Computed values

Calculations on silver substituting for ruthenium (site 1 of 2) in Ru<sub>2</sub>IrCo<sub>3</sub> [Amm2] (1 out of 12) with r2SCAN yield a substitutional energy of 1.1 eV. Calculations on MnRhCoGa [F-43m] with PBEsol yield a magnetic moment of 1.0 Bohr magnetons per atom. Experiment gives MnRhCoGa (alloy, Fm-3m) a saturation moment per atom of 0.8475 μB (5 K, SQUID magnetometry). With HSEsol, we obtain for the LaCrAs<sub>2</sub> (11-20) surface [R-3m] (slab thickness = 4.0 Å) a magnetic moment of 0.8 Bohr magnetons per atom. With HISS, we obtain for a sheet of Bi2Sb4S3Te6 [Cm] (1 layer) a computed minimum vertical band gap of 1.309 eV and a reciprocal of the direction-averaged inverse hole effective mass of 0.247 m_0.